* orthorhombic B4N3As (Pmm2): PBEsol enthalpy of formation -0.50 eV per atom
* hexagonal Co2NiAl (P-6m2): PBE direction-averaged resistivity scaling figure of merit (ρ_0λ) 9.796 10⁻¹⁶ Ω m², resistivity–mean free path product in the basal plane 8.445 10⁻¹⁶ Ω m², ρλ figure of merit for c-axis transport 14.41 10⁻¹⁶ Ω m²
* monoclinic Ga3Al3Bi2N4 (Cm): PET-OMat-S (machine-learned potential) enthalpy of formation -0.30 eV per atom
* cesium silver bismuth bromide double perovskite: PBEsol mass per unit volume 5.037 g cm⁻³, avg. NN distance r_NN 3.002 Å, unit cell dimension a 11.19 Å, mean Ag-site bond distance (CN = 6) 2.753 Å; vs measured: a = 11.278 Å (cubic double perovskite, 300 K, neutron powder diffraction)
* rhombohedral lithium indium oxide (R-3m): LDA lowest zone-centre optic mode frequency (negative when imaginary) 118.7 1/cm
* trigonal Ti2VCu3 (P3m1), at 2 GPa: LDA volume per atom 12.5 A^3/atom
* orthorhombic ordered Ge0.5Si0.5O2 (Cmmm): rigid-ion Morse (force field) lowest zone-centre optic mode frequency (negative when imaginary) 189.2 1/cm
* cubic NiCuAl (F-43m): PBE lowest zone-centre optic mode frequency (negative when imaginary) 199.3 1/cm
* orthorhombic Cr3SiO8 (Pmmm), +0.8% uniaxial strain along [001]: PBE maximum first-shell bond length around oxygen 1.996 Å, average transverse strain -0.089 %
* trigonal ordered GaP0.5As0.5 (P3m1), at 3 GPa: HSE06@PBE theoretical lowest direct bandgap 1.743 eV; vs measured: GaP0.5As0.5 (alloy, F-43m): smallest direct gap 2.04 eV (polycrystal, 1e+17 carriers per cm³, 300 K, electroreflectance)
* monoclinic lutetium pyrosilicate (C2/m), +2.4% uniaxial strain along [100], other dimensions held: PBEsol ε_s 9.3
* rhombohedral HgAlO2 (R-3m), at 8 GPa: PBEsol volume per atom 11.0 A^3/atom
* hexagonal Hf2Ti3Ni3Ga (P6_3/mcm): PBE enthalpy of formation -0.23 eV per atom
* TiTa8AlC6 (P-6m2): PBEsol N(E) within ~0.4 eV of E_F 0.452 states/eV per atom, spin polarization ratio near the Fermi energy 2.92 %, max. atomic spin moment m_s 0.241 μ_B
* trechmannite (AgAsS2), -1% biaxial strain in the (0001) plane: PBEsol ε_zz (z normal to the (0001) plane) 2.036 %
* monoclinic SnZn3O4 (C2/m): B3LYP theoretical lowest direct bandgap 2.561 eV
* ZnIn2S4 (Fd-3m), +1.6% uniaxial strain along [111]: LDA theoretical bandgap energy 1.20 eV; vs measured: unstrained ZnIn2S4 (spinel, Fd-3m): band gap 2.4 eV (80 K, photoluminescence and resonant Raman)
* orthorhombic ScAuSTe (Pmm2): PBEsol lowest zone-centre optic mode frequency (negative when imaginary) 54.13 1/cm
* monoclinic ordered Zr0.5Ti0.5Si2 (P2/c): PBEsol N(E) within ~0.4 eV of E_F 0.360 states/eV per atom
* cubic LiAuAgAl (F-43m): PET-OMat-S (machine-learned potential) enthalpy of formation -0.27 eV per atom
* orthorhombic CoAuIn2 (Cmmm): PBE maximum first-shell bond length around gold 2.867 Å
* rhombohedral ordered Ga0.5Al0.5P (R3m), on the lattice of GaAlAs2: SevenNet-0 (machine-learned potential) (remark: without LO-TO splitting) maximum zone-center phonon frequency (no LO-TO splitting) 332 1/cm
* trigonal GaAlNSb (P3m1): PBEsol N(E) within ~0.2 eV of E_F 0.370 states/eV per atom, Fermi-surface average of v_F 6.073 10⁵ m/s
* rhombohedral In2GaAlS6 (R3): PBEsol+D3(BJ) (remark: doubtful: it includes the strain energy of another functional's geometry) enthalpy of formation -0.83 eV per atom